Calculated properties

| Crystal | Space group | System | Method | Remark | Result | experiment |
|---|---|---|---|---|---|---|
| wurtzite InP | P63mc | (10-10) surface, 3.6 Å film | PBE+D3 | - | electron affinity 3.59 eV | InP (zincblende, F-43m): electron affinity = 4.38 eV |
| S4 Se2 Zr3 | C2/m, no. 12 | - | PET-OMat-S+D3(BJ) (machine-learned potential) | - | formation energy -1.56 eV per atom | - |
| Fe1 Mn1 | P4/mmm, no. 123 | - | DFT-PBEsol | doubtful | formation energy 0.01 eV per atom | - |
| Nb1 P1 Se1 | Immm, no. 71 | - | DFT-PBEsol | - | volume 17.0 Å³ per atom | volume = 17.15 Å³/atom (diffraction) |
| rhombohedral tungsten disulfide | - | freestanding sheet, 4-layer stack | DFT (LDA) | doubtful | electron affinity 4.19 eV | - |
| Ga3 S1 Sb3 Se6 Te2 | - | freestanding sheet | PBE+D3(BJ) | doubtful | ionization energy 4.59 eV | - |
| In1 N2 P1 | P3m1, no. 156 | - | PBE+D3(BJ) | - | formation energy 0.29 eV per atom | - |
| Al1 Ga1 S3(100) slab | C2/m, no. 12 | d_slab = 15.1 Å | PBEsol+D3 | - | ionization energy 6.27 eV | - |
| B2 RuAl | Pm-3m | (110) surface, 17.0 Å film | DFT-PBEsol | - | density of states within about 0.2 eV of the Fermi level 0.872 states/eV per atom | - |
| Fe2 Ni1 Ru1(110) slab | P4/mmm, no. 123 | d_slab = 4.2 Å | DFT-PBE | - | magnetic moment 1.91 μB per atom | - |
| Bi3 In2 Sb1 | P-6m2, no. 187 | - | DFT-PBEsol | - | density of states within about 0.4 eV of the Fermi level 0.558 states/eV per atom | - |
| In1 O3 W1 | Pm-3m, no. 221 | - | DFT-r2SCAN | doubtful | density of states within about 0.4 eV of the Fermi level 0.250 states/eV per atom | - |
| Co1 Nb4 Si1 | P4/mcc, no. 124 | arsenic dopant on a silicon site (AsSi), substitution level 1/4 | DFT-PBE | - | density of states within about 0.4 eV of the Fermi level 0.874 states/eV per atom | - |
| Mo2 S3 Te1 | P3m1, no. 156 | neutral vacancy on the sulfur sublattice (VS) (site 3 of 3), pure-element reservoirs, 24-atom supercell | rev-vdW-DF2 | - | formation energy 3.49 eV | - |
| C1 Ge1 Si2 | P-4m2, no. 115 | - | MS2 | - | volume 14.9 Å³ per atom | - |
| 2H beta-gallium selenide | - | freestanding sheet, 1 layer thick | PBE+D3 | - | electron affinity 3.78 eV | GaSe (phase not stated): electron affinity = 3.35 eV |
| Ag2 Cu1 Sn1 | Pmn21, no. 31 | - | DFT (LDA) | - | volume 16.4 Å³ per atom | - |
| PtNiSi2 | Pmn21 | (100) surface, 5.2 Å film | r²SCAN+rVV10 | - | density of states within about 0.2 eV of the Fermi level 0.419 states/eV per atom | - |
| CuAl4 | - | (001) film, about 12 Å thick ({311} on the underlying cubic axes) | DFT-PBEsol | - | work function 4.31 eV | - |
| platinum silicide | - | film with its surfaces parallel to the (100) planes, approximately 11 Å thick, with Ge on the outermost Si sites | PW91 | - | density of states within about 0.2 eV of the Fermi level 0.316 states/eV per atom | - |
| Ca2Si3C | R32 | - | WC | - | theoretical band gap 0.00 eV | - |
| Pt2GeSi | - | (001) film, about 11 Å thick (on the ordered crystal's own axes), with Pb for the outermost Si | DFT-r2SCAN | - | work function 3.87 eV | - |
| PbNiI4 | C2/m | sheet, 1 layer | DFT (LDA) | - | cleavage energy 0.14 J/m² | - |
| Ga3 In1 N4 | P3m1, no. 156 | neutral vacancy on the gallium sublattice (VGa) (site 3 of 3), pure-element reservoirs, 32-atom supercell | SevenNet-0 (machine-learned potential) | - | formation energy 6.67 eV | - |
| L12 LaSn3 | Pm-3m | (111) surface, 8.2 Å film | PW91 | - | work function 3.83 eV | - |
| C4 Nb1 Ta2 Ti1 | Cmmm, no. 65 | - | MACE-MPA-0 (machine-learned potential) | - | formation energy -0.72 eV per atom | - |
| Mg4 P2 Se1 | P4/mmm, no. 123 | neutral vacancy on the phosphorus sublattice (VP), supercell of 28 atoms | PBE+D3(BJ) | - | density of states within about 0.4 eV of the Fermi level 0.226 states/eV per atom | - |
| W2SSeTe2 | P3m1 | - | r²SCAN+rVV10 | - | theoretical widest gap near the Fermi level 0.598 eV; theoretical gap between filled and empty levels 0.598 eV | - |
| Al2 Ga1 In1 N4 | Pm, no. 6 | - | DFT-PBEsol | - | volume 11.8 Å³ per atom | - |
| Sn2S3Se | Cm | sheet, 1 layer | PBE+D3 | - | theoretical smallest direct gap 1.144 eV | - |
| Mg1 Ni1 O2 | R-3m, no. 166 | neutral vacancy on the magnesium sublattice (VMg), supercell of 28 atoms | DFT-PBE | - | net spin moment of the cell 12 μB; largest spin moment on one atom 1.527 μB | - |
| Bi2 Mn1 Te4 | R-3m, no. 166 | - | PET-OMat-S+D3(BJ) (machine-learned potential) | - | formation energy -0.21 eV per atom | - |